NbScP2I2 (space group Pm) by PET-OMAD-S+D3(BJ) (machine-learned potential) -> Voigt–Reuss–Hill shear modulus 18.77 GPa, Young's modulus E in the Hill approximation 46.88 GPa, VRH Poisson's ratio 0.249
TaSbO5 (space group I4mm) by DFT (PBE) (remark: without LO-TO splitting) -> highest optical phonon frequency at Γ 944 cm^-1
β-RuNb by MACE-MPA-0 (machine-learned potential) -> atomic volume 16.1 Å^3/atom; vs lab value: volume 16.14 Å³/atom (diffraction)
NiFe3Na4O8 (space group R-3m) by PBE+U -> net magnetic moment μ 1.00 μB per atom
Cu2AgPt (space group P4/mmm) by DFT (PBE) (remark: doubtful) -> mean carrier speed at the Fermi energy 8.176 10⁵ m/s
Al5CuMoW (space group P4/mmm), biaxial ε∥ = +1.6%, (001) plane by DFT (PBE) (remark: doubtful) -> density of states within about 0.2 eV of the Fermi energy 0.138 states/eV per atom, average in-plane stress (tensile positive) 5.321 GPa
GaIn2ScO6 (space group R3), uniaxially strained by -0.8% along [11-20] by DFT (LDA) -> theoretical bandgap energy 2.58 eV
La8Te (space group P-62m), +3% biaxial strain in the (11-20) plane by DFT (PBEsol) -> cell length a 9.734 Å, cell length c 3.943 Å, mass density 6.549 g/cm3, average distance from each atom to its closest neighbor 3.387 Å, min. Te–1NN distance 3.223 Å, distance from tellurium to the furthest atom in its first coordination sphere 3.943 Å
rutile niobium(IV) oxide (space group P42/mnm) by revPBE -> density of states within about 0.2 eV of the Fermi energy 0.512 states/eV per atom
PdSe (space group F-43m) by SCAN (remark: doubtful: it includes the strain energy of another functional's geometry) -> relative energy E_rel (reference: P42/m structure) 285.0 meV atom⁻¹
As2AlB3N6 (space group P3m1), under an applied pressure of 1 GPa by rev-vdW-DF2 -> atomic volume 10.6 Å^3/atom
Al2LuLaO6 (space group R32), biaxial ε∥ = +2%, (0001) plane by PET-OMAD-S (machine-learned potential) -> total energy per atom referenced to zero strain 11.80 meV atom⁻¹, average in-plane stress (tensile positive) 8.604 GPa
plumbous oxide (PbO), isolated sheet, ΔL/L0 = +6% along the in-plane direction orthogonal to a shortest lattice vector, other dimensions clamped by DFT (PBEsol) -> total energy per atom referenced to zero strain 10.88 meV atom⁻¹, 2D uniaxial stress σ (positive in tension) 1.447 N/m
4H-carborundum (space group P63mc), P63mc symmetry prior to optimization by DFT (PBE) -> relative energy E_rel (reference: R3m structure) -0.13 meV atom⁻¹
Cu3TeS3Cl (space group R3m), +1.5% shear, axes [1-100] and [11-20] by DFT (PBEsol) (remark: doubtful) -> direction-averaged hole mass mh (harmonic mean) 0.840 m0
SnGe2SiO8 (space group C2/m) by DFT (PBE) -> theoretical smallest direct gap 2.253 eV
In8Se7S (space group Pm) by DFT (LDA) (remark: doubtful: the gap is so narrow that the bands may be inverted) -> direction-averaged hole mass mh (harmonic mean) 0.090 m0
SnHfO4 (space group Cmmm), +4.5% shear, axes [010] and [001] by DFT (PBEsol) -> average distance from each atom to its closest neighbor 2.061 Å, min. O–1NN distance 2.054 Å
NbTaK2O6 (space group P4/mmm) by DFT (r2SCAN) -> atomic volume 12.7 Å^3/atom
MoHfO5 (space group Pmn21), uniaxially strained by -1.2% along [010] by DFT (PBE) (remark: doubtful) -> direction-averaged hole mass mh (harmonic mean) 3.972 m0
MoSeTe (space group P63mc) by rev-vdW-DF2 -> atomic volume 22.8 Å^3/atom
NaRbO8Br2 (space group R3m) by PBE+D3(BJ) -> conduction-band effective mass 0.71 m0
La2NiSiO6 (space group P4/mmm) by PET-OMat-S (machine-learned potential) -> Voigt–Reuss–Hill shear modulus 92.64 GPa, Young's modulus E in the Hill approximation 236.2 GPa, C11 303.5 GPa, C12 98.76 GPa, C13 112.6 GPa, C33 322.4 GPa
ZrSnO4 (space group C2) by DFT (LDA) (remark: doubtful) -> direction-averaged hole mass mh (harmonic mean) 4.222 m0
lithium bromide (LiBr) (space group Pm-3m) by DFT (PBEsol) -> ⟨ε∞⟩ 3.766, isotropically averaged refractive index n(λ → ∞) 1.941, extraordinary minus ordinary refractive index 0.000; vs lab value: LiBr (NaCl structure, Fm-3m): electronic permittivity 3.16 (290 K); LiBr (rocksalt, Fm-3m): refractive index 1.78 (single crystal)
FeLiC2O6 (space group R32), under uniaxial strain of +1.5% in the [0001] direction, other dimensions fixed by DFT (PBE) -> net magnetic moment μ 0.50 μB per atom
Li3Pd (space group Pm-3m) by r²SCAN+rVV10 -> density of states within about 0.2 eV of the Fermi energy 0.302 states/eV per atom
schreibersite (triiron phosphide) by PET-OMat-S (machine-learned potential) -> atomic volume 11.1 Å^3/atom
LiInO2 (space group Cmmm) by mBJ -> conduction-band effective mass 0.46 m0
InAl3La2 (space group Pmm2), biaxial ε∥ = +2%, (001) plane by DFT (PBEsol) -> distance from indium to the furthest atom in its first coordination sphere 2.773 Å, out-of-plane strain normal to (001) -0.954 %
Ge2SbAsTe5 (space group P3m1) by DFT (LDA) -> theoretical bandgap energy 0.17 eV
Pt3Pd (space group P4/mmm), in the PdNi3 lattice by DFT (PBE) -> theoretical bandgap energy 0.00 eV